[r²SCAN] triiron silicide (space group P4/mmm): bulk modulus B = 166 GPa
[r²SCAN] Ag₂Rb₃F₆ (space group C2/c): bulk modulus B = 34 GPa
[r²SCAN] PtPdSi₂ (space group P2₁/m): bulk modulus B = 175 GPa
[r²SCAN] Zr4Ta2C5 (space group C2/m): bulk modulus B = 222 GPa
[r²SCAN] Zn₂Cu₁₅Ca₂ (space group R3̄m): bulk modulus B = 113 GPa
[r²SCAN] AgLaTe₂ (space group P2₁/c): bulk modulus B = 45 GPa
[r2SCAN+rVV10] BeZn₃Te₄ (space group I4̄2m): bulk modulus B = 54 GPa
[r²SCAN] Y3MgIn2 (space group Cmmm): bulk modulus B = 57 GPa
[r2SCAN+rVV10] silver(II) chloride (space group C2/m): bulk modulus B = 21 GPa
[r²SCAN] Cu2SiTe2S (space group Imm2): bulk modulus B = 65 GPa
[r2SCAN+rVV10] PbOsSc₂ (space group P4/mmm): bulk modulus B = 92 GPa
[r2SCAN+rVV10] AlCdCuS₃ (space group C222): bulk modulus B = 80 GPa
[r²SCAN] molybdenum diphosphide (space group Cmc2₁): bulk modulus B = 182 GPa [experiment: bulk modulus 238 GPa (equation-of-state fit to compression data)]
[r²SCAN] Pb₃AgZr₅ (space group P6₃/mcm): bulk modulus B = 108 GPa
[r²SCAN] MoNb (space group Cmmm): bulk modulus B = 224 GPa
[r²SCAN] Lu2CBi (space group P63/mmc): bulk modulus B = 92 GPa